Compound & Symmetry & Functional & Average volume per atom [Å3/atom] & experiment \\
\hline
Cu$_{2}$ZnSiTe$_{2}$Se$_{2}$ & P1 & r2SCAN meta-GGA & 24 & - \\
Sr$_{2}$Ga$_{6}$O$_{11}$ & Pnnm & PBE0 & 13 & - \\
Ca7Tl3O2 & Cmmm & vdW-DF-cx & 23 & - \\
SnO$_{2}$ (tin dioxide) & Fdd2 & r2SCAN meta-GGA & 22 & SnO2 (P42/mnm): volume = 11.97 Å³/atom (diffraction) \\
Mn$_{5}$Al & Cmmm & r2SCAN meta-GGA & 14 & - \\
CaB$_{2}$C$_{6}$ & Cmmm & r2SCAN meta-GGA & 12 & - \\
CsCl-type CaTl & - & r2SCAN+rVV10 & 28 & volume = 28.47 Å³/atom (diffraction) \\
BaY$_{2}$O$_{4}$ (barium yttrium oxide) & Pnma & r2SCANh & 16 & - \\
CrFe11Si4 & R-3m & r2SCAN meta-GGA & 11 & - \\
D019 trititanium aluminide & - & r2SCAN meta-GGA & 17 & volume = 16.72 Å³/atom (300 K, diffraction) \\
CaNiGe$_{2}$ & Cmcm & r2SCAN meta-GGA & 18 & - \\
CuGaI$_{4}$ & I-4 & r2SCAN meta-GGA & 38 & volume = 35.91 Å³/atom (diffraction) \\
GaF3 & R-3c & r2SCAN+rVV10 & 11 & volume = 11.77 Å³/atom (293 K, diffraction) \\
MgFe$_{2}$PdO$_{6}$ & R3 & r2SCAN meta-GGA & 10 & - \\
SrFe4As12 & Im-3 & r2SCAN meta-GGA & 17 & - \\
Zr2Se3S & Pm & r2SCAN+rVV10 & 25 & - \\